First-principles data

Crystal  Symmetry  System  Theory  Remark  Result  experiment
CoCuAl2  Fm-3m  on the lattice of IrCuAl2  DFT-HSE06  -  average DOS within approximately ±0.2 eV of the Fermi level 0.289 states/eV per atom; spin polarization near E$_{F}$ -39.95 %; maximum atom-resolved spin moment 1.717 μ_B  -
MgCa$_{2}$N$_{2}$  C2/m  -0.5% biaxial strain in the (001) plane  DFT (LDA)  -  strain-induced change in total energy 0.427 meV atom⁻¹; mean in-plane stress σ$_{∥}$ (positive = tensile) -0.823 GPa  -
AuRh$_{3}$La$_{2}$  R$\bar{3}$m  -  DFT-PBEsol  -  product of resistivity and electron mean free path in the ab plane 14.55 10⁻¹⁶ Ω m²; ρ × λ parallel to the c axis 15.75 10⁻¹⁶ Ω m²; Poisson's ratio ν$_{H}$ in the Hill approximation 0.351; longitudinal wave velocity of the polycrystalline aggregate 4.269 km/s; S-wave velocity of the polycrystalline material 2.047 km/s; θ$_{D}$^el 257.5 K  -
AgFr$_{2}$AsCl$_{6}$  Fm$\bar{3}$m  -2.4% biaxial strain in the (001) plane  MS-B86bl  -  atomic volume 30.9 A^3/atom  -
RuTi$_{2}$  I4/mmm  -  DFT-PBEsol  -  theoretical energy band gap 0.00 eV  -
InBa$_{2}$O$_{3}$Br  P4/nmm  -2% biaxial strain in the (001) plane  PBEsol+D3(BJ)  -  strain-induced change in total energy 8.173 meV atom⁻¹; mean in-plane stress σ$_{∥}$ (positive = tensile) -3.435 GPa  -
GaB$_{2}$NAs$_{2}$  P3m1  -  DFT-HSE06  -  theoretical energy band gap 0.87 eV  -
In$_{2}$Al$_{5}$P$_{3}$Bi$_{4}$  R3m  on the lattice of In2Al5P3Sb4  DFT-PBEsol  without LO-TO splitting  highest Γ-point phonon frequency 429 cm^-1  -
V$_{2}$YGe$_{2}$  I4/mmm  -  rSCAN  -  average DOS within approximately ±0.2 eV of the Fermi level 0.358 states/eV per atom  -
MgB$_{2}$GeO$_{6}$  R$\bar{3}$  -  DFT (LDA)  doubtful: it includes the strain energy of another functional's geometry  formation energy -2.62 eV/atom  -
Cu$_{2}$BeBrCl$_{3}$  Cm  -1.6% biaxial strain in the (010) plane  DFT-r2SCAN  -  atomic volume 20.7 A^3/atom  -
SnGe$_{2}$SiS$_{8}$  P$\bar{4}$  -  HISS  -  atomic volume 24.6 A^3/atom  -
NiYSi$_{2}$  Amm2  -  LAK  -  average DOS within approximately ±0.2 eV of the Fermi level 0.451 states/eV per atom; Fermi velocity averaged over the Fermi surface 3.727 10⁵ m/s  -
PtSr$_{2}$H$_{4}$  I4/mmm  +2% biaxial strain in the (001) plane  LDA+SOC  without LO-TO splitting  highest Γ-point phonon frequency 2010 cm^-1  -
CdHgZn2Se4  I-4  -  DFT-HSE06  -  lowest q = 0 optical phonon frequency ν$_{opt}$ (minus sign if imaginary) 42.05 cm^-1  -
Al$_{6}$AuLa  P4/mmm  -  DFT (LDA)  -  formation energy -0.41 eV/atom  -
InScN$_{2}$  Pmmn  -1% uniaxial strain along [001]  DFT-r2SCAN  -  strain-induced change in total energy 1.258 meV atom⁻¹; uniaxial stress (+ tensile, − compressive) -3.167 GPa  -
scheelite-type MoPbO$_{4}$  -  -  DFT-r2SCAN  -  atomic volume 15.0 A^3/atom  volume = 14.90 Å³/atom (diffraction)
BiBa$_{4}$Sb$_{3}$O$_{10}$  P1  -  HISS  -  theoretical minimum vertical band gap 3.207 eV  -
1T-SnSe$_{2}$  P$\bar{3}$m1  +1% uniaxial strain along [0001]  rev-vdW-DF2  -  atomic volume 26.5 A^3/atom  unstrained SnSe2 (P-3m1): volume = 25.74 Å³/atom (diffraction)
SnNi  P6$_{3}$/mmc  -1.5% uniaxial strain along [0001]  WC  -  atomic volume 16.7 A^3/atom  unstrained SnNi (P63/mmc): volume = 18.18 Å³/atom (diffraction)
Sr$_{6}$Te$_{2}$S$_{3}$Se  C2  -  DFT-r2SCAN  -  static k value 12.0  -
RbSbO2  C2/c  -  DFT-r2SCAN  -  theoretical energy band gap 2.56 eV  -
HgMgO$_{2}$  R$\bar{3}$m  -  DFT (LDA)  -  conduction-band effective mass 0.44 m_e  -
CdCu$_{2}$SiS$_{2}$Te$_{2}$  C2  -  BEEF-vdW  -  lowest q = 0 optical phonon frequency ν$_{opt}$ (minus sign if imaginary) 46.85 cm^-1  -
AlIn$_{3}$P$_{2}$Sb$_{2}$  Cm  -  PET-OMAD-S (machine-learned potential)  -  formation energy -0.14 eV/atom  -
Li$_{2}$Rb$_{2}$SSe  P4mm  -  DFT-HSE06  -  formation energy -1.29 eV/atom  -
CoNi3Pd2  P3m1  -  DFT-PBEsol  -  total magnetic moment per atom 0.71 Bohr magnetons per atom  -
InLaC  P4/nmm  -  DFT-r2SCAN  -  density ρ 5.967 g/cc; mean nearest-neighbour distance 2.690 Å; lattice parameter a 3.913 Å; c 9.658 Å; ⟨d⟩ from the C site to its 4 NNs 2.457 Å  -
NbSiP  P4/nmm  -  DFT-HSE06  without LO-TO splitting  highest Γ-point phonon frequency 474 cm^-1  -
Cu$_{4}$PtAl  F$\bar{4}$3m  on the lattice of MgPtCu4  DFT-r2SCAN  -  mean nearest-neighbour distance 2.540 Å; ⟨d⟩ from the Al site to its 16 NNs 2.848 Å  -
TiZrGe$_{2}$O$_{8}$  Immm  -  PET-OMAD-S (machine-learned potential)  -  orientation-averaged phonon thermal conductivity at 300 K 9.988 W/m-K; direction-averaged lattice contribution to the thermal conductivity at 300 K with every element isotopically pure 10.12 W/m-K  -